Crystal; Symmetry; System; measured; Functional; Result
wurtzite GaN; P63mc; -; band gap = 3.4 eV (hexagonal); GW (G₀W₀@PBEsol); calculated smallest direct gap 3.128 eV
orthorhombic TiWO5; Pmma, No. 51; -; -; DFT-LDA; calculated smallest direct gap 0.768 eV
Mo3S4Se2; -; sheet; -; HSE06 hybrid DFT; calculated smallest direct gap 2.274 eV
monoclinic GeSn2N4; Pm, No. 6; -; -; DFT (PBE); calculated smallest direct gap 0.423 eV
hexagonal K5AgSe3; P-62m, No. 189; -; -; DFT-LDA; calculated smallest direct gap 1.019 eV
HgZnTe2; P3m1; -; -; PBE0; calculated smallest direct gap 1.270 eV
phenacite-type Ge3N4; -; uniaxial [1-100] strain of +1%; -; DFT (PBEsol); calculated smallest direct gap 2.075 eV
monoclinic InGa5P3As3; Cm, No. 8; (001) biaxial strain, ε∥ = -2.25%, ε⊥ = 0; -; HSE06@PBE; calculated smallest direct gap 1.597 eV
In2AsP; P-4m2; -; -; DFT (PBE); calculated smallest direct gap 0.152 eV
WMo2S6; -; sheet; -; HSE06@PBE; calculated smallest direct gap 2.430 eV
trigonal ZnAl2SiO6; P-3m1, No. 164; -; -; DFT-LDA; calculated smallest direct gap 0.597 eV
Ga3NO3; R-3m; -; -; HSE06@PBE; calculated smallest direct gap 3.068 eV
ilmenite-type MnGeO3; R-3; -; ordered moment = 4.6 μB (for Mn, 4.2 K, time-of-flight neutron powder diffraction); HSE06 hybrid DFT; "calculated smallest direct gap 3.528 eV; largest spin moment on one atom 4.548 μB"
WMoSSe3; P3m1; +1% uniaxial strain along [11-20]; -; B3LYP; calculated smallest direct gap 1.825 eV
cubic Cs2TeI6; Fm-3m, No. 225; -; -; HSE06 hybrid DFT; calculated smallest direct gap 2.343 eV
trigonal ordered In0.75Ga0.25Se0.75S0.25; P3m1, No. 156; under biaxial strain of +1.6% in the (0001) plane; -; HSE06@PBE; calculated smallest direct gap 0.690 eV
monoclinic ordered Mg0.5Zn0.5O; Pm, No. 6; strained +0.75% in shear between [001] and [010]; Mg0.5Zn0.5O (alloy, P63mc): band gap = 4.5 eV (film); HSE06@PBE; calculated smallest direct gap 3.435 eV
wurtzite ZnO; P63mc, No. 186; -; band gap = 3.3 eV (adamantine, 300 K); GW (G₀W₀@PBE); calculated smallest direct gap 2.023 eV
trigonal Rb2HfF6; P-3m1, No. 164; -; -; r2SCAN meta-GGA; calculated smallest direct gap 7.960 eV
Sn3GeSi8; Cm; +2% uniaxial strain along [010]; -; HSEsol; calculated smallest direct gap 0.267 eV
orthorhombic Sn2LaTaO6; Pmm2, No. 25; -; -; HSE06 hybrid DFT; calculated smallest direct gap 2.165 eV
Mg2SSe; Cm; -; -; DFT (PBE); calculated smallest direct gap 2.941 eV
rhombohedral ordered Mg0.5Cd0.5SnO3; R3, No. 146; strained +1.8% in shear between [11-20] and [0001]; -; PBE+D3(BJ); calculated smallest direct gap 1.545 eV
GeZrO4; P21/m; +1% uniaxial strain along [010]; -; DFT (PBEsol); calculated smallest direct gap 3.854 eV